First-principles data

[r²SCAN+D3(BJ)] As2Se3 in P21/c (remark: doubtful: it includes the strain energy of another functional's geometry): ΔEf = -0.11 eV per atom [lab value: formation enthalpy = -102.5 kJ/mol (monoclinic, 298.15 K)]
[PBE0@PBE] trigonal HfSSe in #156, sheet, 2 layers: computed direct band gap = 3.213 eV
[DFT-LDA] Hf2N2ClBr in R3m, sheet, 3 layers: cleaving energy = 0.21 J/m^2
[DFT-LDA] (110)-oriented orthorhombic FeNiB surface in #69, 3.6 Å film: magnetic moment = 0.75 μB per atom
[DFT (PBEsol)] (001)-oriented orthorhombic Ta₃Ge₄Si₂ surface in #21, 13.3 Å film: computed bandgap energy = 0.00 eV
[DFT (PBE)] trigonal CuSi₂P₃ in #156, neutral copper self-interstitial (Cuᵢ), 24-atom cell: density of states within about 0.4 eV of the Fermi energy = 0.356 states/eV per atom
[HSE06@PBE] CdS, (110) film, about 15 Å thick: computed direct band gap = 2.250 eV
[DFT (PBEsol)] (112̄0)-oriented trigonal TiSiC₂ surface in #156, 6.5 Å film: ionization energy = 4.32 eV
[HSE06 hybrid DFT] triclinic Y₂TaNbO₈ in #1: computed bandgap energy = 4.24 eV
[DFT (PBE)] (010)-oriented monoclinic Al₅InN₆ surface in #12, 13.3 Å film: conduction band minimum below the vacuum level = 4.08 eV
[HSE06 hybrid DFT] rock-salt CaTe in Fm-3m: computed bandgap energy = 2.25 eV [lab value: optical gap = 4.1 eV]
[MACE-MPA-0 (machine-learned potential)] graphite (carbon) in #194, neutral monovacancy (VC) (site 2 of 2), 36-atom cell, from the pure elements (remark: doubtful: it includes the strain energy of another functional's geometry): formation energy = 7.16 eV
[PBEsol+D3(BJ)] (112̄0)-oriented rhombohedral In₅PAsSb₃ surface in #160, 4.5 Å film: computed direct band gap = 1.614 eV
[LAK] monoclinic Ge₂SSe in #11, sheet, 2 layers: ionization energy = 5.03 eV [lab value: Ge2SSe (alloy, Pnma): ionisation energy = 5.6 eV (XPS)]
[DFT (PBE)] monoclinic Sn₂PbGe₈Si₃ in #8: ΔEf = 0.10 eV per atom
[AM05] (100)-oriented monoclinic GeSi₃ surface in #12, 12.6 Å film, hydrogen-capped: ionization energy = 4.49 eV
[r²SCAN+D3(BJ)] monoclinic HfSn₂S₂Se₄ in #8: volume = 25.1 Å^3/atom
[HSE06 hybrid DFT] (100)-oriented orthorhombic Ga₂Al₃Sb₅ surface in #44, 6.5 Å film: ionization energy = 5.22 eV
[PBE+D3(BJ)] monoclinic Hf₂Zr₃S₁₀ in #12, sheet, 2 layers (remark: doubtful: differences from other cells or methods may come from unequal k-meshes, smearings or other settings): conduction-band effective mass = 0.49 m₀
[HSE06@PBE] orthorhombic WMoS₄ in #51, sheet, 2 layers: conduction band minimum below the vacuum level = 3.80 eV
[DFT (PBEsol)] (110)-oriented monoclinic VWSi₄ surface in #12, 11.7 Å film: density of states within about 0.2 eV of the Fermi energy = 0.503 states/eV per atom
[rev-vdW-DF2] monoclinic SnPtS₄ in #12, sheet, 1 layer: hole effective mass (harmonic mean over directions) = 0.481 m₀
[DFT (PBEsol)] tetragonal K₃TaNb₂O₉ in #99: unit-cell edge length a = 3.978 angstrom, c lattice constant = 12.08 angstrom
[optB88-vdW] (112̄0)-oriented rhombohedral Pb₂SSe surface in #166, 4.3 Å film: conduction band minimum below the vacuum level = 3.27 eV
[DFT (PBEsol)] rutile-type osmium dioxide: density of states within about 0.4 eV of the Fermi energy = 0.557 states/eV per atom
[PET-OMat-S (machine-learned potential)] Al2PAs in R3m, Se substituting for As, under +1.5% of biaxial strain in the (0001) plane ({111} on the underlying cubic axes), 1 in 7: substitution energy = -0.22 eV
[DFT-LDA] (010)-oriented orthorhombic PtCuSn₂ surface in #58, 3.5 Å film (remark: doubtful: it includes the strain energy of another functional's geometry): surface formation energy = 1.03 J/m^2
[DFT-LDA] full-Heusler TiFe₂Sn: density of states within about 0.4 eV of the Fermi energy = 0.454 states/eV per atom
[r2SCAN meta-GGA] Cd2HgS3 in P3m1: bulk elastic modulus = 60 GPa
[PBE0] monoclinic ScInSi₂O₇ in #5, indium-site tin (SnIn), 1 in 4: computed widest band gap in the vicinity of the Fermi level = 2.977 eV, computed highest occupied to lowest unoccupied eigenvalue gap = 1.942 eV, total magnetization of the cell = 1 μ_B, largest local spin magnetic moment μ_spin = 0.180 μ_B
[MACE-MPA-0 (machine-learned potential)] LiBiO3 in R-3: volume = 13.0 Å^3/atom
[DFT (PBE)] monoclinic Zr₃GeSi₂N₈ in #6: conduction-band effective mass = 0.64 m₀